| Crystal | Symmetry | Case | Method | Remark | Result | lab value |
|---|---|---|---|---|---|---|
| Pb3ZrTi2O9 | P4mm | +3% biaxial strain in the (001) plane | r²SCAN | - | calculated minimum direct band gap 2.084 eV | - |
| h-BN | - | +1% uniaxial strain along [0001] | optB88-vdW | - | average electron effective mass 0.51 m0 | - |
| Ge2 Si3 | C2/m, monoclinic | -2.4% biaxial strain in the (001) plane | Tersoff (force field) | - | V/N 20 Å³/atom | - |
| Ba1 Cl2 F2 Mg1 | Cm, monoclinic | - | PBE0@PBE | - | calculated minimum direct band gap 7.353 eV | - |
| Fe3GaBi | R-3m | +1.6% biaxial strain in the (0001) plane, other dimensions held | PET-OMat-S (machine-learned potential) | - | energy difference ΔE with respect to the unstrained lattice 5.050 meV/atom; mean in-plane stress (negative in compression) 3.063 GPa | - |
| S8 Ta1 W3 | Pmm2, orthorhombic | +1% biaxial strain in the (010) plane | r²SCAN+D3(BJ) | - | DOS within ~0.4 eV of E_F 0.196 states/eV per atom; energy difference ΔE with respect to the unstrained lattice 3.188 meV/atom; mean in-plane stress (negative in compression) 2.889 GPa | - |
| Ga1 In5 Sb6 | Cm, monoclinic | - | PET-MAD-S 1.6 (machine-learned potential) | without LO-TO splitting | highest Γ-point phonon frequency 195 cm-1 | - |
| Ge9C | Cm | - | LDA | doubtful: it includes the strain energy of another functional's geometry | E_f 0.2 eV/atom | - |
| Hf1 Nb3 | P-6m2, hexagonal | - | r²SCAN | - | DOS within ~0.2 eV of E_F 1.286 states/eV per atom; Fermi velocity averaged over the Fermi surface 3.842 10⁵ m/s | - |
| Mo1 S4 W1 | R3m, rhombohedral | +3% uniaxial strain along [11-20] | PBE+D3(BJ) | - | calculated minimum direct band gap 1.418 eV | unstrained Mo0.5W0.5S2 (alloy, 2H, P63/mmc): smallest direct gap = 1.94 eV (80 K, reflectance spectroscopy) |
| DyYMn2O6 | P3 | - | PBE+U | - | V/N 13 Å³/atom | - |
| Lu3 Se4 Zr1 | Pm-3m, cubic | on the lattice of Lu3ZrS4 | r²SCAN | - | mean distance to the closest neighbouring atom 2.665 Å; average distance from the Se site to its 6 nearest neighbors 2.665 Å | - |
| Al2 H8 Mg1 | - | isolated sheet | HSEsol | - | E_vac − E_CBM 2.9 eV | - |
| Ge1 Ni1 Pt1 | Pm, monoclinic | - | GGA-PBEsol | - | shortest Pt nearest-neighbour distance 2.405 Å; largest Pt–ligand distance in the first coordination shell 2.990 Å | - |
| Co1 Fe1 Pd1 | I4mm, tetragonal | - | LDA | - | magnetic moment 1.6 μ_B/atom | - |
| Ba2 Hf1 O6 Zr1 | P4/mmm, tetragonal | - | GGA-PBEsol | - | Hill-averaged shear modulus G_H 104.1 GPa; isotropic Young's modulus in the Voigt–Reuss–Hill (VRH) scheme 258.8 GPa; C11 335.4 GPa; C12 84.52 GPa; C13 84.43 GPa | - |